First-principles data

formula  space group  case  method  remark  calculated energy gap [eV]  measured
ordered InP0.5As0.5 (11-20) surface  #156  6.4 Å film  HSE03  -  1.61  -
ordered In0.5Ga0.5Se  #160  atomically thin sheet, 2 layers  HSE06@PBE  -  1.65  -
CuNi3Sn2  -  (001)-oriented film, about 13 Å thick ({001} on the underlying tetragonal axes)  GGA-PBE  -  0.00  -
YGaInN3  #8  -  revPBE  -  1.67  -
InAlN2  R3m  (11-20) surface, 9.9 Å film  HSE06@PBE  -  1.92  Al0.5In0.5N (alloy, wurtzite, P63mc): optical gap 2.56 eV (film, sputtered on sapphire, degenerate n-type 10^20-10^21 cm-3, Burstein-Moss shifted)
ordered Cs0.5Rb0.5MgBr1.5I1.5  #187  -  PBE0@PBE  -  5.17  -
rock-salt GaN  Fm-3m  (001) surface, 10.6 Å film  r²SCAN  -  0.35  bulk GaN (hexagonal, P63mc): band gap 3.5 eV (0 K)
cerussite (PbCO3)  #62  -  GGA-PBE  -  3.36  band gap 4.4 eV
B2CTe  #156  atomically thin sheet, 3 layers  r²SCAN  -  0.00  -
rocksalt MgO (110) surface  -  6.0 Å film  HSE06@PBE  -  3.60  bulk MgO (Fm-3m): band gap 7.7 eV (approximate)
Al3As2Sb (11-20) surface  #156  6.2 Å film  GGA-PBE  doubtful: the gap is so narrow that the bands may be crossed or inverted  0.05  -
wurtzite ZnTe (10-10) surface  #186  7.4 Å film  HSE06@PBE  -  2.62  ZnTe (P63mc): band gap 2.3 eV (nanostructure, micro-photoluminescence of single nanowires at room temperature)
Zn3S2Se  #44  -  PBEsol+U  -  2.13  -
ordered RuGa0.5Al0.5 (110) surface  #123  6.3 Å film  WC  -  0.00  -
SiGeN2O  P21  (100) surface, 4.8 Å film  HSE06@PBE  -  4.36  -
ordered In0.6Al0.4As (100) surface  #44  4.2 Å film  HSE06@PBE  -  2.23  -
6H-ZnS (10-10) surface  -  4.3 Å film  LDA  -  0.70  bulk ZnS (6H, P63mc): band gap 3.84 eV
RbKCd2Cl6  P4/mmm  -  GGA-PBE  -  1.77  -
HfSnS2Se2  #10  atomically thin sheet, 1 layer  HSE  doubtful: so small a gap may close between the k-points  0.09  -
W4TeSe7  -  sheet  HSE06@PBE  -  1.99  -
Ga2TeS  P-6m2  -  PBE0  -  1.33  -
ordered Ba0.25Sr0.75ZrO3  #6  -  GGA-PBE  -  3.55  -
Ca2HfGeO6  Fm-3m  -  HSE06@PBE  -  6.32  -
Sn4S3O5  #1  -  r²SCAN  -  0.42  -
AlBN2  #156  -  r²SCAN  -  4.79  -
InTaS2Se2  #6  atomically thin sheet, 1 layer  HSE  -  0.81  -
greenockite (CdS)  -  (10-10) surface, 14.3 Å film  PBE0@PBE  -  2.99  bulk CdS (P63mc): band gap 2.5 eV
AlBP2  #156  -  LDA  -  0.40  -
t-HfO2 (100) surface  -  9.0 Å film  HSEsol  -  4.51  bulk HfO2 (phase not stated): band gap 5.78 eV
Ta2CAl (11-20) surface  #166  7.7 Å film  GGA-PBEsol  -  0.00  bulk Ta2CAl (211 MAX phase, P63/mmc): band gap 0 eV (a metal, no gap)
ordered Hf0.5Zr0.25Ti0.25O2  #47  -  PBE0  -  4.49  -
ordered Mg0.75Zn0.25S0.5Se0.5  #42  -  PBEsol0  -  4.11  -